Calculated properties

compound, symmetry, case, theory, calculated band gap [eV], experiment
BiLaO2Br2, No. 99, on the lattice of LaBiO2Cl2, PBEsol, 2.3, -
Cu3SbS4, No. 121, on the lattice of Cu3SbSe4, r2SCAN+SOC, 0.0, "unstrained Cu3SbS4 (famatinite, I-42m): band gap 0.74 eV (298 K)"
Na2RuO2Cl4, I4/mmm, -, evGW@r2SCAN, 4.8, -
D019 Mn3Ge, -, -, PBEsol+DMFT, 0.0, "Mn3Ge (phase not stated): band gap 0 eV (a metal, no gap)"
Zr3SSe5, No. 156, at 4 GPa, GW (G0W0 from HSE06), 0.7, -
HfS3, No. 11, +1.8% shear strain between [100] and [010], r2SCAN+D3(BJ), 1.4, "unstrained HfS3 (monoclinic P2_1/m, P21/m): band gap 2.45 eV (single crystal, UV-VIS absorption)"
Ni2GeO4, No. 227, at 16 GPa, MS-B86bl, 1.8, -
Al5PtNi4, No. 123, -, PBEsol+DMFT, 0.0, -
AlGa3Sb2As2, P3m1, at 4 GPa, PBEsol+D3(BJ)+SOC, 0.0, -
Ti3C2N, No. 164, -, HSE06, 0.0, -
CrMo2VO6, No. 146, at 6 GPa, HSE12s, 0.0, -
SnGe3Se2STe, Pm, -, HSE06, 0.9, -
RbNaZnS2, C2/c, -, BLYP+D3(BJ), 2.6, -
moncheite (PtTe2), -, -1% uniaxial strain along [11-20], HSE12+SOC, 0.0, "PtTe2 (layered 1T, P-3m1): band gap 0.5 eV (monolayer, scanning tunneling spectroscopy)"
Pd2B, No. 194, -, SCAN, 0.0, -
AuPS2, Pm, -1% biaxial strain in the (100) plane, DD-r2SCANH, 1.8, -
ZnSiN2, No. 160, +2.25% shear strain between [1-100] and [0001], PBEsol, 0.7, -
AlCu2S3, No. 8, -, MS0, 0.0, -
ZnCdAs2P2, P1, -, r2SCAN, 1.0, -
MoNb, No. 38, -, LDA, 0.0, -
La4AsTe3, No. 65, -, PBEsol, 0.0, -
CoZrAs, No. 216, -, PBEsol, 1.2, -
V2ZrTa2N5, No. 156, -, HSE06, 0.0, -
NiCN2, No. 166, -4.5% biaxial strain in the (0001) plane, PBEsol0, 3.3, -
Pb2Mn2Ba, No. 69, -, PBEsol+DMFT, 0.0, -
orthorhombic OsB2, No. 59, at 1.5 GPa, LDA, 0.0, "OsB2 (orthorhombic, Pmmn) at ambient pressure: band gap 0 eV (metallic, no gap)"
ScVO4, P2/c, -, LDA, 1.8, "ScVO4 (I41/amd): optical gap 3.49 eV (77 K, lowest band of the luminescence excitation spectrum)"
LuKO2, No. 194, on the lattice of KYO2, HSE06, 5.0, -
K4SeSO6, No. 156, -3% biaxial strain in the (0001) plane, LDA, 4.2, -
Ir3Ru, No. 47, -, HSE12, 0.0, -
TiTa2Al2, P4/mbm, -, mBEEF, 0.0, -
CuWTi, No. 129, +3.6% biaxial strain in the (110) plane, HSE06, 0.0, -